First-principles data

Q: What does DFT (PBE) give for layered hexagonal aluminium nitride?
A: The calculated smallest valence-to-conduction band gap at the same k-point is 3.252 eV.
In experiments on AlN (F-43m), the smallest direct gap is 5.93 eV (film, spectroscopic ellipsometry).

Q: What does DFT (PBE) give for a neutral Cd vacancy (site 3 of 3) in Cd5ZnSe6 in R3 (24-atom cell)?
A: The average outward breathing displacement of the defect's nearest neighbours is -0.094 Å and the largest atomic shift in the host crystal is 0.265 Å.

Task: estimate the DFT (PBEsol) result for elemental iron (Fe) in Fm$\bar{3}$m (remark: doubtful).
Answer: average DOS within approximately ±0.2 eV of the Fermi level 1.629 states/eV per atom and mean carrier speed at the Fermi energy 3.750 10⁵ m/s

Task: estimate the PBE0 result for a neutral Se vacancy defect (Vac$_{Se}$) in SSeW in P$\bar{6}$m2 (24-atom cell).
Answer: calculated maximum bandgap in the neighbourhood of the Fermi energy 1.967 eV and calculated occupied-unoccupied gap 1.967 eV
When SSeW (P3m1) is measured, the optical gap is 1.9 eV (film, 1 layer, 0 K, photoluminescence).

Task: estimate the DFT (PBEsol) result for the (11-20) surface of AgInSn in P3m1 (6.8 Å film).
Answer: E$_{vac}$ − E$_F$ 4.20 eV

Task: estimate the PET-MAD-S 1.6 (machine-learned potential) result for the (110) surface of Cs2SiF6 in Fm-3m (12.5 Å film).
Answer: surface formation energy 0.21 J/m2

Task: estimate the SevenNet-0 (machine-learned potential) result for hexagonal cadmium(II) telluride(10$\bar{1}$0) (4.0 Å film).
Answer: surface formation energy 0.13 J/m2

Task: estimate the DFT (PBEsol) result for the (11-20) surface of NiAl6 in R-3m (5.6 Å film).
Answer: mean nearest-neighbour distance 2.596 Å, distance between the top and bottom atomic planes of the slab 4.217 Å and minimum distance between any two atoms 2.317 Å

Q: What does r²SCAN+D4 give for In$_4$SSe$_3$ in Pm?
A: The ΔE$_f$ is -0.69 eV atom⁻¹.

Task: estimate the HSE06 hybrid DFT result for AlAsInP in Pm.
Answer: calculated band gap E$_g$ 1.72 eV

Q: What does r²SCAN+rVV10 give for ZrSnO4 in P21/c?
A: The Voigt–Reuss–Hill shear modulus is 107.4 GPa, the VRH Young's modulus is 280.7 GPa, the ν$_H$ is 0.306, the polycrystalline longitudinal sound velocity is 7.602 km s⁻¹, the v$_t$ (polycrystal) is 4.015 km s⁻¹ and the Debye temperature derived from elastic moduli is 594.2 K.

Task: estimate the DFT (PBE) result for a N-on-O substitution (N$_{O}$) (3-fold site) in InGaO$_3$ (indium gallium oxide) in P6$_3$/mmc (1 in 18).
Answer: substitutional energy 4.14 eV